PBEsol gives HfNb (R-3m, no. 166) a volume of 20 Å³/atom. MACE-MPA-0 (machine-learned potential) gives HgSb3 (Pm-3m, no. 221) a formation energy of 0.3 eV/atom. PBE+D3(BJ) predicts that ZrPtS4 (P2/c) has a density of 5.708 g/cm³ and a mean distance to the nearest neighbour of 2.440 Å. optB88-vdW gives Ga4N3P (P-43m, no. 215) a formation energy of -0.4 eV/atom. PET-OMat-S (machine-learned potential) predicts that Na2TaNbAs4 (C2/m, no. 12) (remark: doubtful: it relaxed to a cell whose proportions differ from the given one's by over 8%) has a lowest optical phonon at the zone centre (negative if imaginary) of 77.16 cm⁻¹. PBE+U gives BaMn3Co4O12 (Im-3) a magnetic moment of 0.9 μB/atom. PBE gives LuYCo8B8 (P-4m2, no. 115) a magnetic moment of 0.0 μB/atom. SevenNet-l3i5 (machine-learned potential) gives Ta (Im-3m) (+0.8% uniaxial strain along [110]) an energy relative to the unstrained cell of 0.191 meV/atom and a uniaxial stress, positive in tension of 0.405 GPa. PBEsol gives ThV2H2 (P6/mmm, no. 191) a theoretical band gap of 0.0 eV. PBEsol gives HfMoSi (Pnma, no. 62) (+4.5% biaxial strain in the (001) plane) a volume of 17 Å³/atom. r2SCAN+rVV10 gives Ge2SbBiTe5 (P3m1, no. 156) a hole mass (harmonic mean over directions) of 0.099 m_e. PW91 gives ordered W0.5Mo0.5C (Pmm2, no. 25) (-0.8% uniaxial strain along [010]) a density of states within about 0.2 eV of the Fermi level of 0.188 states/eV per atom and a mean Fermi velocity of 5.020 10⁵ m/s. PBEsol predicts that Al3PAs2 (P3m1, no. 156) has a hole mass (harmonic mean over directions) of 0.269 m_e, a shear modulus (Hill average) of 41.55 GPa, a Young's modulus (Hill average) of 105.6 GPa, an elastic constant C11 of 140.4 GPa and an elastic constant C12 of 49.43 GPa. r2SCAN predicts that KIn2CAs (P4mm, no. 99) has a volume of 26 Å³/atom. SevenNet-l3i5 (machine-learned potential) gives Li2Ce (Fd-3m, no. 227) (remark: without LO-TO splitting) a highest zone-center phonon of 421 cm-1. rSCAN gives ZrSb2 (Fddd, no. 70) a theoretical band gap of 0.0 eV. LAK predicts that Ge2Sn2S2TeSe (Pmm2) (remark: doubtful: it includes the strain energy of another functional's geometry) has a formation energy of -0.1 eV/atom. LDA gives Na2MgCd (P63/mmc) (+1.5% uniaxial strain along [1-100]) a mean transverse strain of -0.509 %. PBE+D3(BJ) gives ordered AlSe0.5S0.5 (P3m1, no. 156) (+1.6% biaxial strain in the (0001) plane, other dimensions held) (remark: without LO-TO splitting) a highest zone-center phonon of 469 cm-1. As measured, SiC (3C, F-43m) has a smallest direct gap of 6.0 eV (298 K). PBE+D3 predicts that 2H-SiC (started as wurtzite) has a theoretical smallest direct gap of 3.958 eV. PBEsol predicts that ScTaV2Re2 (Imm2, no. 44) (at 8 GPa) has a longest distance from Re to its first shell of neighbours of 2.554 Å and a change in volume of -3.218 %. WC+U gives MnSbS2Br (C2/m, no. 12) (spins alternating (001) planes) a magnetic moment of 0.0 μB/atom. Experimentally, V2O5 (Pmmn) has a volume of 12.91 Å³/atom (diffraction). PET-OMAD-S (machine-learned potential) gives α-V2O5 a volume of 13 Å³/atom. LDA gives Mo4Se7Te (Pm) (+4.5% biaxial strain in the (001) plane, other dimensions held) an electron effective mass of 0.66 m_e.